First-principles data

ordered ScTe0.5S0.5 (R3m) (under biaxial strain of -2% in the (11-20) plane) was studied in PET-OMat-S (machine-learned potential) (remark: without LO-TO splitting), where its maximum zone-center phonon frequency (no LO-TO splitting) equals 349 cm-1.
Within B1WC, InF (I4/mmm) is found to have a calculated band gap of 1.70 eV.
Within DFT (LDA), Be3N2 (P63/mmc) is found to have an atomic volume of 6.6 Å^3/atom. When Be3N2 (Ia-3) is measured, the volume is 6.75 Å³/atom (diffraction).
Within BLYP+D3(BJ), GaAlNP (R3m) (+1% biaxial strain in the (0001) plane) is found to have a calculated band gap of 0.00 eV.
MgHg4STe4 (I-4m2) (under biaxial strain of +1.5% in the (001) plane) was studied in DFT-HSE06, where its calculated band gap equals 0.52 eV.
Within rVV10, BBr3 (P6_3/m) (under 2 GPa pressure) is found to have a calculated minimum direct energy gap of 3.434 eV.
Within WC+SOC, WGe2 (I4/mmm) ((001) plane strained biaxially by +2%, remaining dimensions unchanged) is found to have a density of states within about 0.2 eV of the Fermi energy of 0.285 states/eV per atom and a ⟨v_F⟩ of 4.011 10⁵ m/s.
Within DD-RSH-CAM, AlInGa2S4Se2 (P1) (under uniaxial strain of +2.4% in the [010] direction, other dimensions fixed) is found to have a calculated minimum direct energy gap of 2.244 eV.
Within HSE06+BSE, akimotoite (MgSiO3) (+3% strain applied along the [0001] axis) is found to have a n_BSE(589 nm) of 1.775. Experiment gives unstrained MgSiO3 (phase not stated) a refractive index of 1.65 (at 589 nm).
Within PET-OMat-S (machine-learned potential), Ag2HgSiTe4 (I-42m) is found to have an elastic stiffness c44 of 18.89 GPa, a maximum zone-centre vibrational frequency of the computational cell of 325.1 cm-1, a Poisson's ratio (Voigt–Reuss–Hill average) of 0.339, a longitudinal wave velocity of the polycrystalline aggregate of 3.037 km/s, a transverse sound velocity v_t of the polycrystalline aggregate of 1.498 km/s and an elastic-constant Debye temperature T_D of 156.9 K.
Within AM05, Sc2PS (C2/m) is found to have a calculated band gap of 0.00 eV.
Mn5Ir (C2/m) was studied in DFT-PBEsol (remark: not the ground state; without LO-TO splitting), where its maximum zone-center phonon frequency (no LO-TO splitting) equals 293 cm-1.